Simulation summary

## C₁₂H₈N₂Te₄ in #2
HSE06+D3(BJ) results
volume: 12 Å³ per atom

## InGaP₂ in #156, +1.5% biaxial strain in the (0001) plane
HSE06 hybrid DFT results
volume: 23 Å³ per atom

## HfCoGa₂ in #63
GGA-PBEsol results
volume: 15 Å³ per atom
measured: HfCoGa2 (I4mm): volume 15.17 Å³/atom (diffraction)

## Rb₂PdPtO₄ in #38, -2.4% biaxial strain in the (100) plane
GGA-PBEsol results
volume: 20 Å³ per atom

## CaCu2Te2 in P-3m1
r2SCAN meta-GGA results
volume: 24 Å³ per atom

## Ru₃Ni₂Cu in #99, -1.5% biaxial strain in the (001) plane
r2SCAN meta-GGA results
volume: 12 Å³ per atom

## ScTiFe₂ in #123
OFR2 results
volume: 14 Å³ per atom

## ZrTiSnS₆ in #148, R-3 order with 0% unlike pairs
r²SCAN+D3(BJ) results
volume: 22 Å³ per atom

## Cu₂HgGeS₂Te₂ in #42
SG4 results
volume: 23 Å³ per atom

## YGaSnSi in P4/mmm, +1% biaxial strain in the (110) plane
GGA-PBEsol results
volume: 21 Å³ per atom

## ruthenium monoboride (RuB) in #71
optB88-vdW results
volume: 10 Å³ per atom

## SnGeSeTe in #160, +2% biaxial strain in the (10-10) plane
r2SCAN meta-GGA results
volume: 29 Å³ per atom

## Mn₂CoFe₃ in #65
SOGGA results
volume: 10 Å³ per atom

## tungsten digermanide (WGe₂) in #180
r2SCAN meta-GGA results
volume: 15 Å³ per atom

## In2Ga3As2Sb3 in R3m
r2SCAN meta-GGA results
volume: 29 Å³ per atom

## CuO₂F in #20, -2% biaxial strain in the (001) plane
vdW-DF-C09 results
volume: 10 Å³ per atom